Computed values

As measured, CrSb (B8_1 (NiAs type), P63/mmc) at ambient pressure has an ordered moment of 2.7 μB (for Cr, given as 2S, below Neel point, neutron diffraction). GGA-PBEsol gives CrSb [Pnma] (at 10 GPa) a density of states N(E) averaged over approximately E_F ± 0.2 eV of 0.547 states/eV per atom, a spin polarisation near the Fermi level of -28.08 %, a largest on-site spin moment of 2.334 μ_B and a relative enthalpy ΔH vs. the P63/mmc polymorph of -18.07 meV/atom.

vdW-DF2 predicts that ordered In0.5Al1.5O3 [#12] has a calculated VBM–CBM gap of 2.81 eV.

r2SCAN meta-GGA gives Na2La2Zr3O10 [I4/mmm] (remark: doubtful) a hole effective mass (harmonic mean over directions) of 1.504 mₑ.

When BaTiO3 (P4mm) is measured, the volume is 12.85 Å³/atom (diffraction). SevenNet-0 (machine-learned potential) gives tetragonal perovskite BaTiO3 a volume of 13.6 A^3/atom.

r2SCAN meta-GGA predicts that nitratine (NaNO3) [#167] (+1% [11-20] uniaxial strain, lateral dimensions fixed) has an average nearest-neighbor distance of 1.481 Å, a shortest Na–X distance (X in the first shell) of 2.368 Å and a largest Na–ligand distance in the first coordination shell of 2.382 Å.

MEAM (force field) predicts that PtCu6 [#166] (under an applied pressure of 10 GPa) has a volume of 11.8 A^3/atom.

MACE-MPA-0 (machine-learned potential) predicts that gupeiite (Fe3Si) (remark: without LO-TO splitting) has a maximum zone-center phonon frequency (no LO-TO splitting) of 293 1/cm.

GGA-PBEsol predicts that SnSi5Ge5C [#6] (+2% [100] uniaxial strain, lateral dimensions fixed) has an average nearest-neighbor distance of 2.271 Å, a shortest Sn–X distance (X in the first shell) of 2.230 Å and a largest Sn–ligand distance in the first coordination shell of 2.230 Å.

Measurements on HfO2 (phase not stated) find a formation enthalpy of -1147.7 kJ/mol. MS2 gives rutile HfO2 (remark: doubtful: it includes the strain energy of another functional's geometry) a formation enthalpy of -3.48 eV per atom.

GGA-PBE gives NiAs-type MnSe (+3% biaxial strain in (0001), no Poisson relaxation) (remark: without LO-TO splitting) a maximum zone-center phonon frequency (no LO-TO splitting) of 183 1/cm.

PBEsol+SOC predicts that PdAl [#166] has a density of states N(E) averaged over approximately E_F ± 0.2 eV of 0.277 states/eV per atom and a mean Fermi speed of 9.611 10⁵ m/s.

LDA+U gives Sn2SbNbO6 [#38] a hole effective mass (harmonic mean over directions) of 0.598 mₑ.